## hexagonal Li3Sb (P63/mmc)
r2SCAN meta-GGA results
conduction-band effective mass: 0.29 m0

## C15 LuRh2
PET-OMAD-S (machine-learned potential) results
arithmetic mean of the Voigt and Reuss shear moduli: 65.83 GPa
E_VRH: 174.9 GPa
C11: 234.2 GPa
C12: 137.6 GPa
C44: 81.03 GPa
Poisson's ratio (Voigt–Reuss–Hill average): 0.328

## loellingite iron diarsenide
DFT (PBEsol) results
a: 5.251 Å
lattice parameter b: 5.911 Å
c lattice constant: 2.842 Å
theoretical density: 7.743 g/cm3
average distance from each atom to its closest neighbor: 2.328 Å
expt.: a = 5.3, b = 5.984, c = 2.882 Å (diffraction, on the paper's own axes), density 7.477 g/cm³ (loellingite, X-ray density)

## cubic boron nitride, (001) plane strained biaxially by +1%
HSE06@PBE results
calculated energy band gap: 5.59 eV
expt.: unstrained BN (cubic, F-43m): band gap 6.0 eV

## tetragonal ordered ScSe0.5S0.5 (P4/mmm)
DFT-LDA results
electronic density of states near the Fermi level (within about 0.4 eV): 0.514 states/eV per atom

## hcp zinc, (11-20) plane strained biaxially by +1.5%
PW91 results
electronic density of states near the Fermi level (within about 0.2 eV): 0.199 states/eV per atom
mean carrier speed at the Fermi energy: 14.32 10⁵ m/s
isotropically averaged Drude plasma energy: 9.206 eV
bulk resistivity × MFP, directional mean: 9.117 10⁻¹⁶ Ω m²
expt.: unstrained Zn (P63/mmc): plasma energy 10 eV

## rock-salt CaO (Fm-3m), -0.8% uniaxial strain along [111]
DFT (PBE) results
harmonic average of the effective mass of holes over crystal directions: 0.864 m0
elastic strain energy: 0.543 meV/atom
uniaxial tensile stress (negative in compression): -1.441 GPa

## rock-salt tantalum carbide (Fm-3m), (001) plane strained biaxially by -0.8%
DFT (PBEsol) results
in-plane ρλ product: 6.772 10⁻¹⁶ Ω m²
(ρλ)_c: 6.915 10⁻¹⁶ Ω m²
elastic strain energy: 3.595 meV/atom
mean in-plane stress σ∥ (positive = tensile): -6.897 GPa